Computed values

Ti2Tb2O7 [Fd-3m, no. 227] by HSE06 (remark: 4f levels left out) → computed least direct gap 4.51 eV, computed band gap with spin-orbit coupling 4.50 eV
Zn2V2O7 [P-1] by HSE06 → computed least direct gap 3.80 eV
InScS3 [Cmc2_1, no. 36] by HSE06 → computed least direct gap 2.78 eV, computed band gap with spin-orbit coupling 2.67 eV
RbZr2Sb3O12 [R-3c] by r²SCAN → computed least direct gap 3.74 eV
CaB2C2 [I4/mcm, no. 140] by HSE06 → computed least direct gap 1.69 eV
TaInO3 [C2/m, no. 12] by HSE06 → computed least direct gap 2.56 eV, computed band gap with spin-orbit coupling 2.49 eV, density 6.52 g/cm³, energy above competing phases 73 meV/atom
AlZn2AgS4 [I-42m, no. 121] by HSE06 → computed least direct gap 3.14 eV
SnCsS3 [P-1, no. 2] by HSE06 → computed least direct gap 2.86 eV, computed band gap with spin-orbit coupling 2.72 eV [measured: band gap 2.44 eV (triclinic)]
Fe2Ca2O5 [Ima2, no. 46] by HSE06 → computed least direct gap 3.36 eV, density 4.05 g/cm³, energy above competing phases -37 meV/atom [measured: Fe2Ca2O5 (Pnma): density 3.98 g/cm³]
Na2Cu4S3 [C2/m] by HSE06 → computed least direct gap 0.78 eV
TlLiTe2 [I-42d, no. 122] by HSE06 → computed least direct gap 1.43 eV
TiMgBi2O6 [Pc, no. 7] by HSE06 → computed least direct gap 4.04 eV, computed band gap with spin-orbit coupling 3.35 eV
Sn2Zn2As3N [C2, no. 5] by HSE06 → computed least direct gap 0.28 eV
Cd2SbBr [I-42d, no. 122] by HSE06 → computed least direct gap 1.27 eV, computed band gap with spin-orbit coupling 1.13 eV
Ag3PS4 [Pmn2_1, no. 31] by r²SCANh → computed least direct gap 2.18 eV, density 4.65 g/cm³ [measured: band gap 2.43 eV (powder, diffuse reflectance)]
BaGeTeO6 [P-6c2, no. 188] by HSE06 → computed least direct gap 5.32 eV
GaSiO3 [I4_1/a, no. 88] by HSE06 → computed least direct gap 4.41 eV
ZnTa2O6 [P42/mnm] by HSE06 → computed least direct gap 4.51 eV [measured: ZnTa2O6 (Pbcn): band gap 4.36 eV]
PrNaSe2 [R-3m, no. 166] by HSE06 (remark: 4f levels left out) → computed least direct gap 3.26 eV
Ba2Sb3 [P2_1/c, no. 14] by HSE06 → computed least direct gap 0.90 eV
hexagonal Al4SiC4 by HSE06 → computed least direct gap 2.65 eV [measured: smallest direct gap 3.2 eV (hexagonal wurtzite-type Al4SiC4, phase modulated spectroscopic ellipsometry)]
neodymium orthoferrite (FeNdO3) by r²SCAN+U (remark: 4f levels left out) → computed least direct gap 2.69 eV, computed band gap with spin-orbit coupling 2.68 eV [measured: optical gap 2.06 eV (orthorhombic)]
RbCO2N4 [C2/c, no. 15] by HSE06 → computed least direct gap 2.38 eV, computed band gap with spin-orbit coupling 2.38 eV
cubic NbKO3 by r²SCAN → computed least direct gap 2.62 eV